Calculated properties

formula, space group, case, functional, calculated E_gap [eV], lab value
orthorhombic TiCoPtAl, "Pmmm, No. 47", -, PBEsol, 0.00, -
monoclinic IrCoNi₂Si₄, "Pm, No. 6", +3% biaxial strain in the (001) plane, WC, 0.00, -
monoclinic Fe₇Co, "C2/m, No. 12", -, PBE, 0.00, -
Sc3In2N5, I4/mmm, -1% biaxial strain in the (001) plane, PBE0, 2.01, -
cubic GeC₇, "P4̄3m, No. 215", -, GW (G₀W₀@PBE), 3.49, -
hexagonal WMoS₄, "P6̄m2, No. 187", +2% biaxial strain in the (0001) plane, GW (G₀W₀@LDA), 1.08, "unstrained WMoS4 (alloy, P63/mmc): band gap 1.4 eV (photoluminescence at ambient conditions)"
hexagonal zinc tin nitride (ZnSnN₂), "P6̄m2, No. 187", -, r2SCAN+rVV10, 0.00, -
rhombohedral Ba₂LaTaO₆, "R3̄, No. 148", -, PBEsol, 3.62, -
trigonal AuCuSn₂, "P3̄m1, No. 164", +2.4% uniaxial strain along [0001], PBE, 0.00, -
monoclinic LiSbS₂, "C2/c, No. 15", +0.8% uniaxial strain along [010], PBEsol, 0.00, -
trigonal TaNbC, "P3̄m1, No. 164", "+1.5% biaxial strain in the (11-20) plane, other dimensions held", PBE, 0.00, -
CaC2-type barium peroxide, -, +2% biaxial strain in the (110) plane, GW (G₀W₀@PBE), 4.05, -
cubic HfTa₃C₄, "Pm3̄m, No. 221", +2% biaxial strain in the (111) plane, PBEsol, 0.00, -
InGa3P4, Amm2, -, PBEsol0, 2.34, -
cubic CsNaNiF₆, "F4̄3m, No. 216", -, PBE, 1.73, -
cubic scandium nitride (ScN), "Fm3̄m, No. 225", on the lattice of NbN, PBE, 0.00, "unstrained ScN (rock salt, Fm-3m): band gap 1.2 eV (ARPES)"
hexagonal W₃NbS₈, "P6̄m2, No. 187", -, GFN1-xTB (tight binding), 0.00, -
tetragonal Ba₂ScNbO₆, "P4/mmm, No. 123", P4/mmm order with 67% unlike pairs, PBE, 2.44, -
hexagonal BiNbC₂, "P6₃mc, No. 186", -, PBE+D3(BJ), 0.31, -
hexagonal Ta₂ZrN₃, "P6̄2m, No. 189", on the lattice of Ta2NbN3, PBE, 0.00, -
Cd3SnSe3Te, P3m1, on the lattice of Cd3ZnSe3Te, PBE, 0.55, -
triclinic Cu₂ZnSnS₃Se, "P1, No. 1", P1 order with 50% unlike pairs, r2SCAN, 0.40, -
hexagonal silicon carbide (SiC), "P6̄m2, No. 187", -2% uniaxial strain along [1-100], HSE06, 2.60, "unstrained SiC (4H, P63mc): band gap 3.26 eV (below 5 K)"
FeTi2S2Se2, C2/m, -, PBEsol, 0.00, -
ZrMo3N4, P-3m1, -, r2SCAN+rVV10, 0.00, -
gallium telluride (GaTe), -, "two-dimensional (2D) nanosheet, on the lattice of GaSe", r2SCAN, 1.20, -
hexagonal LaPd₂Si₃, "P6/mmm, No. 191", -, PBE, 0.00, -
trigonal Cu₂InGaO₄, "P3̄m1, No. 164", +1.12% shear strain between [1-100] and [0001], LDA, 0.48, -
orthorhombic AuCuSb, "Pmm2, No. 25", -1% biaxial strain in the (001) plane, PBEsol+D3(BJ), 0.00, -
monoclinic zirconium tetrachloride (ZrCl₄), "C2/c, No. 15", on the lattice of TiCl4, optB88-vdW, 3.17, -
orthorhombic TiVO₄, "Pnc2, No. 30", -1.2% biaxial strain in the (100) plane, PBE, 0.00, -
Ca3P2, P-3m1, +1% uniaxial strain along [11-20], PBE0, 2.13, -